Calculations on As2O3 [P63mc] (at 12 GPa) with r2SCAN yield a lattice parameter along the a axis of 6.877 Å, a unit-cell edge length c of 5.131 Å, a theoretical density of 6.254 g/cm^3, an average nearest-neighbour interatomic distance of 1.854 Å and an average As-site bond length (first coordination sphere) of 2.177 Å. In experiments on As2O3 (amorphous) at ambient pressure, the density is 3738 kg/m³ (298 K).

With r2SCAN+rVV10, we obtain for monoclinic Nb₂ReSe₈Sn [Cm, No. 8] (uniaxially strained by +0.75% along [010]) a lattice parameter along the a axis of 13.01 Å, a b-axis length of 3.470 Å, a unit-cell edge length c of 12.31 Å, a theoretical density of 6.800 g/cm^3, an average nearest-neighbour interatomic distance of 2.578 Å and a shortest Se–neighbor distance in the first coordination shell of 2.504 Å.

Calculations on tetragonal perovskite SRO [I4/mcm, No. 140] (at p = 1.5 GPa) with r2SCAN yield a lattice parameter along the a axis of 5.507 Å, a unit-cell edge length c of 7.975 Å, a theoretical density of 6.500 g/cm^3, an average nearest-neighbour interatomic distance of 2.097 Å, a shortest Sr–neighbor distance in the first coordination shell of 2.555 Å and a maximum first-shell Sr–neighbour separation r_max of 3.040 Å. When SrRuO3 (orthorhombic, Pnma) at ambient pressure is measured, the density is 6.484 g/cm³.

With PBEsol, we obtain for tetragonal Cu₄MnS₅ [I4̄, No. 82] ((001) plane strained biaxially by +1%) a lattice parameter along the a axis of 8.198 Å, a unit-cell edge length c of 5.066 Å, a theoretical density of 4.579 g/cm^3, an average nearest-neighbour interatomic distance of 2.175 Å, a shortest S–neighbor distance in the first coordination shell of 2.128 Å and a maximum first-shell S–neighbour separation r_max of 2.269 Å.

Calculations on La2AgAuGa4 [Amm2] with r2SCAN yield a lattice parameter along the a axis of 6.708 Å, a b-axis length of 4.757 Å, a unit-cell edge length c of 10.61 Å, a theoretical density of 8.453 g/cm^3 and an average nearest-neighbour interatomic distance of 2.787 Å.

Calculations on C20H20F6O4PS12 [P-1] (at 6 GPa) with r2SCAN+D3(BJ) yield a lattice parameter along the a axis of 5.105 Å, a b-axis length of 7.937 Å, a unit-cell edge length c of 15.59 Å, a theoretical density of 2.381 g/cm^3, an average nearest-neighbour interatomic distance of 1.319 Å and a shortest P–neighbor distance in the first coordination shell of 1.610 Å. Experiment gives C20H20F6O4PS12 (P-1) a = 5.781, b = 9.22, c = 15.784 Å (single crystal, 293 K, single-crystal X-ray diffraction, on the paper's own axes).

With r2SCAN, we obtain for trigonal C₄Mo₂SiZr [P3m1, No. 156] ((112̄0) plane strained biaxially by +1%) a lattice parameter along the a axis of 3.449 Å, a unit-cell edge length c of 10.24 Å, a theoretical density of 5.712 g/cm^3, an average nearest-neighbour interatomic distance of 1.987 Å, a shortest Zr–neighbor distance in the first coordination shell of 2.142 Å and a maximum first-shell Zr–neighbour separation r_max of 2.381 Å.

With r2SCAN+D3(BJ), we obtain for triclinic C₁₁H₁₅CuCl₂N₂O₂ [P1, No. 1] a lattice parameter along the a axis of 5.784 Å, a b-axis length of 6.143 Å, a unit-cell edge length c of 9.633 Å, a theoretical density of 1.787 g/cm^3, an average nearest-neighbour interatomic distance of 1.202 Å and a maximum first-shell H–neighbour separation r_max of 1.096 Å.

Calculations on C4Cl4S3 [P-1] (+0.75% biaxial strain in the (001) plane) with HSE06+D3 yield a lattice parameter along the a axis of 7.933 Å, a b-axis length of 8.126 Å, a unit-cell edge length c of 8.775 Å, a theoretical density of 1.886 g/cm^3, an average nearest-neighbour interatomic distance of 1.645 Å and a shortest Cl–neighbor distance in the first coordination shell of 1.682 Å.

Calculations on rhombohedral MgPb₃S₃Se [R3m, No. 160] ((0001) plane strained biaxially by +1.5%) with r2SCAN yield a lattice parameter along the a axis of 4.166 Å, a unit-cell edge length c of 40.55 Å, a theoretical density of 6.711 g/cm^3, an average nearest-neighbour interatomic distance of 2.903 Å, a shortest S–neighbor distance in the first coordination shell of 2.751 Å and a maximum first-shell S–neighbour separation r_max of 3.006 Å.

With HSE06, we obtain for tetragonal AgInSe₂ (silver indium selenide) [P4₂/m, No. 84] a lattice parameter along the a axis of 6.679 Å, a unit-cell edge length c of 6.886 Å, a theoretical density of 4.115 g/cm^3, an average nearest-neighbour interatomic distance of 2.523 Å, a shortest Ag–neighbor distance in the first coordination shell of 2.491 Å and a maximum first-shell Ag–neighbour separation r_max of 2.491 Å. Measurements on AgInSe2 (chalcopyrite, I-42d) find a density of 5.81 g/cm³ (X-ray).

With r2SCAN, we obtain for rhombohedral Be₂S₅Zn₃ [R3m, No. 160] a lattice parameter along the a axis of 3.666 Å, a unit-cell edge length c of 45.16 Å, a theoretical density of 3.549 g/cm^3, an average nearest-neighbour interatomic distance of 2.205 Å, a shortest Zn–neighbor distance in the first coordination shell of 2.289 Å and a maximum first-shell Zn–neighbour separation r_max of 2.320 Å.